Calculated properties

ZrTi2N3 in P-3m1, #164 by DFT (PBE) => electronic DOS in a window of about ±0.2 eV centered on the Fermi energy 0.375 states/eV per atom
Rh3Pb2Te2 in R-3m, #166 by MACE-MPA-0 (machine-learned potential) => volume 22.5 A^3/atom
AlB3N2As2 in Pmm2, #25 by rev-vdW-DF2 => directional harmonic mean hole mass ⟨1/m_h*⟩⁻¹ 0.293 m_0
NaMgAs in P4/nmm, #129 by DFT-LDA => calculated E_gap 0.99 eV
TiRuO3 in R3c, -1% biaxial strain in the (0001) plane by r2SCAN meta-GGA => elastic strain energy 1.224 meV atom⁻¹, average in-plane stress (tensile positive) -1.758 GPa
SmCrO3 in Pnma, #62 by PBE+U => volume 11.8 A^3/atom [observed: SmCrO3 (Pm-3m): volume 11.50 Å³/atom (diffraction)]
In6GaAs7 in R3m, #160 by SevenNet-0 (machine-learned potential) => volume 28.8 A^3/atom
Co4NiSi10 in I4/m, #87 by DFT (PBEsol) => electronic DOS in a window of about ±0.4 eV centered on the Fermi energy 0.281 states/eV per atom
InGa2AlP4 in Pm, #6 by MACE-MPA-0 (machine-learned potential) => volume 22.3 A^3/atom
PtS2 in P-3m1, #164, +3% uniaxial strain along [1-100] by GFN1-xTB (tight binding) => min. optical phonon freq. at Γ (imag. as negative) 188.3 cm-1
HfZr3Se8 in P-43m by HSE06@PBE => calculated E_gap 1.53 eV
Co3Pt2 in C2/m, #12 by MACE-MPA-0 (machine-learned potential) => heat of formation -0.07 eV/atom
t-ZrO2 by PET-OMat-S+D3(BJ) (machine-learned potential) => compression modulus 180 GPa [observed: ZrO2 (phase not stated): bulk modulus 212 GPa]
ordered TlCl0.5Br0.5 in P4/mmm, #123 by HSEsol => calculated E_gap 2.52 eV
SrCaNb2O6 in Fm-3m, #225 by MACE-MPA-0 (machine-learned potential) => volume 13.4 A^3/atom
ScMn4Al8 in I4/mmm, #139, +1.5% uniaxial strain along [100] by r2SCAN meta-GGA => electronic DOS in a window of about ±0.4 eV centered on the Fermi energy 0.563 states/eV per atom